Task: estimate the rVV10 result for Ti2SSe2Te [P3m1].
Answer: elastic modulus C33 44.26 GPa, elastic modulus C44 7.59 GPa and Voigt-Reuss-Hill Poisson ratio ν_VRH 0.285

Q: What does r2SCAN give for Lu3Ni4Sb4Y [P-43m, #215]?
A: The effective mass of electrons is 0.71 mₑ.

Task: estimate the PBEsol result for Al5As2InP4 [P3m1, #156] (on the lattice of InAl5P4Sb2).
Answer: frequency of the lowest Γ-point optical mode (negative values denote imaginary frequencies) 40.90 cm-1

Task: estimate the r2SCAN result for AlCsH6NaRb [F-43m, #216] (+0.5% biaxial strain in the (001) plane).
Answer: volume per atom 15.1 A^3/atom

Task: estimate the PET-OMAD-S (machine-learned potential) result for TiGeO4 [P21/c].
Answer: relative energy vs. the I-4m2 polymorph -13.68 meV per atom

Task: estimate the LDA result for VIrPd [P63/mmc] (remark: doubtful: it includes the strain energy of another functional's geometry).
Answer: E_form -0.18 eV per atom

Task: estimate the r2SCAN result for ScInGaN3 [P3m1].
Answer: E_form -0.74 eV per atom

Q: What does PBEsol give for B2 AlY?
A: The K0 is 69 GPa.

Task: estimate the r2SCAN result for MgRuPb2O6 [C2/m].
Answer: electronic density of states near the Fermi level (within about 0.2 eV) 0.198 states/eV per atom, spin polarisation in the vicinity of the Fermi level 91.82 % and largest local spin magnetic moment μ_spin 1.329 μB

Q: What does PET-OMAD-S+D3(BJ) (machine-learned potential) give for Br5ClCs2Sn [I4mm, #107]?
A: The elastic modulus C44 is 12.85 GPa, the Voigt-Reuss-Hill Poisson ratio ν_VRH is 0.253, the longitudinal wave velocity of the polycrystalline aggregate is 2.515 km s⁻¹, the transverse wave speed cT in a polycrystalline solid is 1.446 km s⁻¹ and the θD from the mean sound velocity is 151.3 K.

Q: What does HSE06 give for TiV10Zr [C2/m, #12]?
A: The electronic density of states near the Fermi level (within about 0.4 eV) is 1.092 states/eV per atom and the highest Γ-point phonon frequency of the simulation cell is 294.4 cm-1.

Q: What does PBEsol give for CInOY [P63mc, #186]?
A: The elastic modulus C13 is 83.77 GPa, the elastic modulus C33 is 219.8 GPa, the elastic modulus C44 is 54.09 GPa, the Voigt-Reuss-Hill Poisson ratio ν_VRH is 0.277, the longitudinal wave velocity of the polycrystalline aggregate is 6.067 km s⁻¹ and the transverse wave speed cT in a polycrystalline solid is 3.369 km s⁻¹.

Q: What does MACE-MPA-0 (machine-learned potential) give for Be4Te3O [P-43m]?
A: The K0 is 89 GPa.

Task: estimate the HSE06 result for O2Sn [Pnma, #62].
Answer: theoretical bandgap energy 2.74 eV
In experiments on O2Sn (P42/mnm), the band gap is 3.5 eV (n-type electrode).

Task: estimate the PBEsol result for Al2B3P4Sb [R3m, #160].
Answer: volume per atom 16.2 A^3/atom

Q: What does evGW@r2SCAN give for Cu2ZnI4 [I-42m]?
A: The theoretical lowest direct band-gap energy E_dir is 3.472 eV.
Experimentally, Cu2ZnI4 (I-42m) has a band gap of 3.1 eV (film, optical absorption).

Task: estimate the r2SCAN result for CdHgZn5S7 [R3m].
Answer: theoretical bandgap energy 1.36 eV

Q: What does HSE06 give for Al5As5GaSb [P3m1, #156] (-4.5% biaxial strain in the (0001) plane, other dimensions held)?
A: The theoretical lowest direct band-gap energy E_dir is 1.204 eV, the strain-induced change in total energy is 58.73 meV per atom and the mean biaxial stress (tension positive) is -9.582 GPa.

Q: What does HSE06 give for CdCuSb2 [Amm2, #38] (on the lattice of AuCuSb2)?
A: The electronic density of states near the Fermi level (within about 0.2 eV) is 0.267 states/eV per atom and the avg. Fermi velocity vF is 12.29 10⁵ m/s.

Task: estimate the r2SCAN result for Ba2CaCdSe4 [P2/m, #10].
Answer: average Cd-site bond length (6 nearest neighbors) 2.973 Å

Task: estimate the r2SCAN result for BiInO4 [P2/c, #13] (-1.5% biaxial strain in the (001) plane) (remark: without LO-TO splitting).
Answer: highest-frequency Γ mode without LO–TO splitting 684 cm-1

Task: estimate the HSE06 result for AgCdZr [P63/mmc, #194].
Answer: theoretical bandgap energy 0.00 eV

Q: What does HSE06 give for CdIn2O6Si [R3, #146]?
A: The length of lattice vector a is 5.295 Å, the c-axis length is 14.10 Å, the density is 6.783 g/cc, the average distance from each atom to its closest neighbor is 1.910 Å and the mean bond length at the In site for 6-fold coordination is 2.179 Å.

Task: estimate the HSE06 result for hexagonal Gd2O3 (+1.12% shear strain between [1-100] and [0001]).
Answer: largest local spin magnetic moment μ_spin 6.921 μB, strain-induced change in total energy 0.437 meV per atom and shearing stress (τ) 0.880 GPa